Calculated properties

| formula | space group | system | experiment | method | remark | result |
|---|---|---|---|---|---|---|
| IrPtNiAl3 | P4mm | - | - | MACE-MPA-0 (machine-learned potential) | - | elastic stiffness coefficient c44 98.71 GPa |
| Hf₂V | P3̄m1, #164 | -2% equibiaxial strain in (0001) | - | SevenNet-0 (machine-learned potential) | doubtful: it relaxed to a cell whose proportions differ from the given one's by over 8% | strain energy 10.21 meV atom⁻¹; average in-plane normal stress (+ tensile, − compressive) -4.423 GPa |
| 4H-silicon carbide | P6₃mc, #186 | -0.5% uniaxial deformation along [0001] | unstrained SiC (3C, F-43m): smallest direct gap 6.0 eV (298 K) | HSE06@PBE | - | computed min. direct gap 4.431 eV |
| alpha-GeTe | R3m | +1.6% biaxial strain in the (11-20) plane | unstrained GeTe (Fm-3m): volume 27.16 Å³/atom (diffraction) | DFT (PBE) | - | V/N 29 Å3/atom |
| WSSe | P3̄m1, #164 | +1.5% axial strain along [112̄0] at fixed cross-section | - | PBE+D3(BJ) | - | average nearest-neighbor distance 2.451 Å; shortest S–X distance (X in the first shell) 2.412 Å; longest S bond length in the first coordination shell 2.422 Å |
| Mg₂TiSiO₆ | R3, #146 | +1% uniaxial deformation along [0001] | - | DFT (PBE) | - | strain energy 0.769 meV atom⁻¹; uniaxial stress σ (positive in tension) 2.552 GPa |
| rock salt mercury telluride | - | relaxed from R3̄m | HgTe (zincblende, F-43m): bulk modulus 44 GPa | DFT (PBE) | - | bulk elastic modulus 47 GPa |
| SnTiC₂ | R3̄m, #166 | - | - | WC | - | N(E) within ~0.2 eV of E_F 0.213 states/eV per atom; ⟨v_F⟩ 5.102 10⁵ m/s |
| CuHFCl | R3m | +2% biaxial strain in the (0001) plane | - | PBE+D3(BJ) | - | V/N 18 Å3/atom |
| Hf₃NbO₈ | Pmm2, #25 | - | - | DFT (PBE) | - | V/N 11 Å3/atom |
| cubic perovskite strontium titanate | - | -1.5% equibiaxial strain in (001) | unstrained SrTiO3 (Pm-3m): volume 11.85 Å³/atom (diffraction) | DFT (PBE) | - | V/N 12 Å3/atom |
| titanium monosulfide (TiS) | F4̄3m, #216 | - | TiS (P63/mmc): formation enthalpy -65 kcal/mol, or -1.41 eV/atom (298 K) | DFT (PBEsol) | doubtful: it includes the strain energy of another functional's geometry | enthalpy of formation -1.0 eV per atom |
| Lu₃CrO₆ | Cmc2₁, #36 | - | - | DFT (r2SCAN) | - | net magnetization 0.3 μ_B/atom |
| K₂TeOF₄ | Cmcm, #63 | at a pressure of 5 GPa | K2TeOF4 (Cmcm) at ambient pressure: volume 17.95 Å³/atom (diffraction) | PET-OMAD-S (machine-learned potential) | - | V/N 15 Å3/atom |
| hexagonal rubidium arsenide | - | - | - | DFT (PBEsol) | doubtful | N(E) within ~0.2 eV of E_F 0.098 states/eV per atom |
| CdHg₂Se₃ | P3m1, #156 | - | - | SevenNet-0+D3(BJ) (machine-learned potential) | - | V/N 29 Å3/atom |